compound  space group  system  method  remark  result  experiment
Ti2NbCN2  P-3m1  -4.5% biaxial strain in the (0001) plane  PBEsol  -  lattice constant a 2.889 Å; lattice constant c 7.800 Å; density 6.734 g/cm³; mean distance to the nearest neighbour 2.100 Å; shortest distance from C to its first shell of neighbours 2.086 Å; longest distance from C to its first shell of neighbours 2.086 Å  -
RuNiSi  F-43m  -  PET-OMat-S (machine-learned potential)  -  elastic constant C11 193.6 GPa; elastic constant C12 181.5 GPa; elastic constant C44 -4.12 GPa  -
orthorhombic InGa3As2Sb2  Cmm2  biaxially strained by +2% in the (001) plane  B3LYP  -  calculated smallest direct gap 0.707 eV  -
trigonal Mg2CdZnO4  P3m1  10% unlike-species pairs, P3m1 ordering  HSE06  -  calculated band gap 2.23 eV  -
In2NAs  Pm  -  PET-OMat-S (machine-learned potential)  -  formation energy 0.08 eV per atom  -
TaW3C2  P63/mmc  at 4 GPa  PBEsol  -  lattice constant a 2.990 Å; lattice constant c 19.48 Å; density 16.65 g/cm³; mean distance to the nearest neighbour 2.245 Å; shortest distance from C to its first shell of neighbours 2.089 Å; longest distance from C to its first shell of neighbours 2.166 Å  -
tetragonal ScTiN2  P4mm  -  LAK  -  density of states within about 0.4 eV of the Fermi level 0.282 states/eV per atom  -
hexagonal NdFeNi4  P-6m2  under 12 GPa  PBEsol  -  net magnetic moment 0.57 μB per atom  NdFeNi4 (alloy, P6/mmm) at ambient pressure: saturation moment per atom 1.217 μB (4.2 K, magnetization)
trigonal ordered HfS1.75Se0.25  P3m1  (0001)-plane biaxial strain: -2.25%, cell clamped out of plane  LDA  -  calculated smallest direct gap 0.556 eV  -
FeNiB2  Imma  +4.5% biaxial strain in the (001) plane  revPBE  -  net magnetic moment 0.21 μB per atom  -
hexagonal ordered Ta0.5Nb0.5C  P-6m2  biaxially strained by +2.4% in the (11-20) plane  PBE  -  lattice constant a 3.101 Å; lattice constant c 5.890 Å; density 10.29 g/cm³; mean distance to the nearest neighbour 2.295 Å; shortest distance from C to its first shell of neighbours 2.292 Å; longest distance from C to its first shell of neighbours 2.325 Å  -
tetragonal ordered HgS0.75Te0.25  I-42m  biaxially strained by -1.2% in the (001) plane  PBEsol  -  lattice constant a 5.976 Å; lattice constant c 24.55 Å; density 7.774 g/cm³; mean distance to the nearest neighbour 2.579 Å; shortest distance from Te to its first shell of neighbours 2.753 Å; longest distance from Te to its first shell of neighbours 2.786 Å  -
hexagonal TaVN2  P-6m2  33% unlike-species pairs, P-6m2 ordering  LDA  -  density of states within about 0.4 eV of the Fermi level 0.571 states/eV per atom  -
trigonal ordered Sc0.5In0.5N  P3m1  -  r2SCAN  -  static dielectric constant 12.3  -
rhombohedral Pb2NI  R-3m  -  LDA  -  elastic constant C13 46.08 GPa; elastic constant C33 104.7 GPa; elastic constant C44 34.03 GPa; Poisson's ratio (Hill average) 0.349; longitudinal speed of sound in a polycrystal 3.038 km/s; transverse speed of sound in a polycrystal 1.462 km/s  -
rhombohedral ZrNbN2  R-3m  -  PET-OMAD-S (machine-learned potential)  -  formation energy -1.58 eV per atom  -
Ni3Cu3In2  R-3m  -  PET-OMat-S (machine-learned potential)  -  lowest optical phonon at the zone centre (negative if imaginary) 56.10 cm⁻¹  -
rhombohedral SrSn2As2  R-3m  (0001)-plane biaxial strain: +1.6%, cell clamped out of plane  MACE-MPA-0 (machine-learned potential)  -  energy relative to the unstrained cell 4.207 meV/atom; mean in-plane stress, positive in tension 1.430 GPa  -
tetragonal La2ScTiO6  P4/mmm  -  PBE  -  lattice constant a 4.021 Å; lattice constant c 8.025 Å; density 5.971 g/cm³; mean distance to the nearest neighbour 2.156 Å; shortest distance from O to its first shell of neighbours 1.948 Å; longest distance from O to its first shell of neighbours 2.064 Å  -
monoclinic In3BAs4  Pm  -  PET-OMat-S (machine-learned potential)  -  volume 25.1 Å³ per atom  -
orthorhombic Fe4PtPdNi2  Pmm2  biaxially strained by -1.5% in the (100) plane  PET-OMat-S (machine-learned potential)  -  energy relative to the unstrained cell 3.366 meV/atom; mean in-plane stress, positive in tension -2.989 GPa  -
tetragonal SiO2  I4/mmm  -  HSE06@PBE  -  calculated smallest direct gap 7.195 eV  SiO2 (P42/mnm): optical gap 8.75 eV (single crystal, 290 K, optical absorption threshold)
rhombohedral HfNbCN  R3m  -  PBE  -  density of states within about 0.2 eV of the Fermi level 0.338 states/eV per atom; mean Fermi velocity 6.608 10⁵ m/s  -
SbBN2  Amm2  -  MACE-MPA-0 (machine-learned potential)  doubtful: it includes the strain energy of another functional's geometry  formation energy 0.22 eV per atom  -